DFT results

Formula & Space group & Case & lab value & Functional & Remark & Mean atomic volume [Å3/atom] \\
\hline
Pt$_{5}$ScAs & P4/mmm, #123 & - & - & DFT-r2SCAN & - & 16 \\
C$_{7}$H$_{9}$NO$_{2}$S & P1, #1 & at 1 GPa & C7H9NO2S (P1) at ambient pressure: volume 10.14 Å³/atom (295 K, diffraction) & rVV10 & doubtful: the cell isn't fully relaxed & 9 \\